Computed values

crystal; space group; case; functional; remark; result; experimental value
orthorhombic AuCu2Sn (1 0 0); No. 40; 4.3 Å film; PET-OMAD-S (machine-learned potential); -; specific surface energy 0.98 J/m²; -
monoclinic silver carbonate (0 0 1); -; 14.8 Å film; LDA; -; ionization potential 6.39 eV; -
B1 zinc oxide; -; -; PBE+D3(BJ); -; theoretical minimum direct band gap 2.331 eV; ZnO (P63mc): band gap 3.2 eV (300 K)
hexagonal CsZrBr3 (10-10); No. 194; 13.8 Å film; WC; -; theoretical bandgap energy 0.00 eV; -
monoclinic ordered AlP0.25As0.75; No. 6; -; GFN1-xTB (tight binding); -; mean atomic volume 21.5 Å³/atom; -
bcc Fe; Im-3m; (001) surface, 4.3 Å film; EAM (force field); -; specific surface energy 2.47 J/m²; Fe (bcc, Im-3m): mean surface energy 2.1 J/m²
monoclinic Mg6SnZnO8; No. 12; -; LDA; doubtful: it includes the strain energy of another functional's geometry; ΔHf -2.48 eV per atom; -
trigonal PtCuGaAs (11-20); No. 156; 7.6 Å film; PBEsol; -; "mean nearest-neighbor separation 2.406 angstrom; film thickness (nucleus to nucleus) 6.992 angstrom; min. internuclear distance 2.368 angstrom"; -
InTe; I4/mcm; (101) surface, 10.8 Å film; r2SCAN; -; work function φ 4.24 eV; -
trigonal In3Ga2AlSb6; No. 156; Pb atom occupying an In lattice site (site 3 of 3), 1 in 9; PBE+D3(BJ); doubtful: it includes the strain energy of another functional's geometry; substitution energy E_sub 0.83 eV; -
rhombohedral ordered InAl0.25Ga0.75O3; No. 146; -; PBE; doubtful; hole eff. mass (directional harmonic avg.) 2.474 m_e; -
trigonal ordered MoS1.25Se0.25Te0.5; No. 156; -; PBE+D3(BJ); -; "lattice constant a 3.250 angstrom; cell length c 25.10 angstrom"; -
orthorhombic ordered Ge0.5Si0.5O2; No. 65; under -1% of biaxial strain in the (001) plane ({001} on the underlying tetragonal axes); r2SCAN; -; "theoretical maximum gap around the Fermi energy 3.986 eV; theoretical E_gap (HOMO-LUMO) 3.986 eV"; -
hexagonal PtAu; No. 187; -; WC; -; average Fermi velocity 7.325 10⁵ m/s; -
tetragonal ZnPb; No. 123; -; RPBE; doubtful: the k-mesh, or the interpolation on it, may be too coarse; DOS near EF (about ±0.4 eV) 0.460 states/eV per atom; -
BN; F-43m; (110) surface, 6.4 Å film; RPBE; -; ionization potential 6.41 eV; -
orthorhombic AlGa2P2As; No. 44; -; HSE06@PBE; -; "theoretical maximum gap around the Fermi energy 2.187 eV; theoretical E_gap (HOMO-LUMO) 2.187 eV"; -
HfZrNbN3; P3m1; (11-20) surface, 7.9 Å film; PBEsol; -; specific surface energy 2.83 J/m²; -
tetragonal ordered Ga0.6Al0.4As0.6Sb0.4 (1 0 0); No. 119; 6.3 Å film; PBE; -; work function φ 4.82 eV; -
rhombohedral ordered InP0.6Sb0.4 (11-20); No. 160; 4.3 Å film; PBE+D3(BJ); -; EA 3.63 eV; -
hexagonal ScIrAs; No. 189; -; AM05; -; DOS near EF (about ±0.4 eV) 0.512 states/eV per atom; -
paraelectric lithium niobate; -; -; PBE; -; "lattice constant a 5.222 angstrom; cell length c 13.78 angstrom; ρ 4.525 g/cm³; mean nearest-neighbor separation 1.989 angstrom; Nb–neighbour distance averaged over the 6 closest atoms 1.995 angstrom"; "a = 5.138, c = 13.499 Å (diffraction); LiNbO3 (R3c): density 4.64 g/cm³ (298 K)"
Si3H; -; neutral missing H atom in a sheet, 32-atom cell; vdW-DF2; -; "cell spin magnetic moment 1 Bohr magnetons; largest local magnetic moment (spin contribution) 0.653 Bohr magnetons"; -
cubic lanthanum hexaboride (LaB6); No. 221; -; PBE; -; mean atomic volume 10.2 Å³/atom; volume 10.26 Å³/atom (diffraction)
Cd5S3Se2; R3m; (11-20) surface, 4.2 Å film; PBEsol; -; specific surface energy 0.32 J/m²; -
GeSiN2O; Cm; -; PBE; -; "lattice constant a 5.674 angstrom; cell parameter along the b axis 9.167 angstrom; cell length c 5.034 angstrom; ρ 3.672 g/cm³; mean nearest-neighbor separation 1.721 angstrom; lattice parameter β (conventional cell) 90.52 deg"; -
BaSrTiVO6; Pmmm; -; WC; -; "DOS near EF (about ±0.4 eV) 0.231 states/eV per atom; electron spin polarization in an energy window around EF 60.90 %"; -
monoclinic W2MoSi4Ge2; No. 5; -; PBE; -; mean atomic volume 14.2 Å³/atom; -
In3P2Sb; P3m1; (11-20) surface, 6.5 Å film; HSE06; -; theoretical bandgap energy 1.01 eV; -
Pd; Fm-3m; (001) surface, 13.8 Å film; EAM (force field); -; specific surface energy 1.36 J/m²; Pd (fcc, Fm-3m): mean surface energy 2.1 J/m²
cubic InMo7; No. 229; -; PET-OMat-S (machine-learned potential); -; mean atomic volume 16.3 Å³/atom; -
orthorhombic Co2PtCu (1 1 0); No. 47; 6.3 Å film; EAM (force field); -; specific surface energy 2.22 J/m²; -